Simulation summary

tetragonal Cd16Hg8Mg7Se32Sr (space group P-42m, #111); HSEsol; calculated energy gap: 1.5 eV
monoclinic silver chromium thiophosphate (space group C2/c, #15); DFT-HSE06; calculated energy gap: 1.8 eV [measured: AgCrP2S6 (P2/c): optical gap 1.32 eV (300 K, absorption onset from transmission and reflection)]
rhombohedral Bi2Se2Te (space group R3m, #160); DFT-HSE06; calculated energy gap: 0.6 eV [measured: Bi2Se2Te (alloy, R-3m): band gap 0.25 eV (ARPES at 10-80 K)]
tetragonal InKTe2 (space group I4/mcm, #140); DFT-HSE06; calculated energy gap: 1.8 eV
tetragonal Br2CdCl2Tl2 (space group I4/mmm, #139); DFT-HSE06; calculated energy gap: 3.5 eV
cubic BaBiKO6W (space group F-43m, #216); DFT-HSE06; calculated energy gap: 3.0 eV
monoclinic La3N2Sn (space group C2/m, #12); DFT-HSE06; calculated energy gap: 0.0 eV
cubic Cd3Mg12PbTe16 (space group I-43m, #217); DD-r²SCANH with spin-orbit coupling; calculated energy gap: 2.6 eV
AuI3 (space group P21/c); DFT-HSE06; calculated energy gap: 0.8 eV
orthorhombic BFMg2O3 (space group Pnma, #62); DFT-r2SCAN; calculated energy gap: 5.4 eV
monoclinic ordered CuTe0.5Se1.5 (space group P21, #4); HSE06+D3; calculated energy gap: 0.0 eV
rhombohedral Bi2PbTe4 (space group R-3m, #166); HSE06+D3; calculated energy gap: 0.8 eV [measured: band gap 0.23 eV (an indirect gap, at 17 K, by angle-resolved photoemission, on a single crystal)]
tetragonal ordered Mg0.2Hg0.8Te (space group I-4, #82); DFT-HSE06; calculated energy gap: 0.6 eV
SrMg2Ga2N4 (space group Cm); G0W0 with spin-orbit coupling; calculated energy gap: 3.3 eV
orthorhombic yttrium tritelluride (space group Cmcm, #63); DFT-HSE06; calculated energy gap: 0.0 eV
Ti5N4 (space group P-3m1); DFT-HSE06; calculated energy gap: 0.0 eV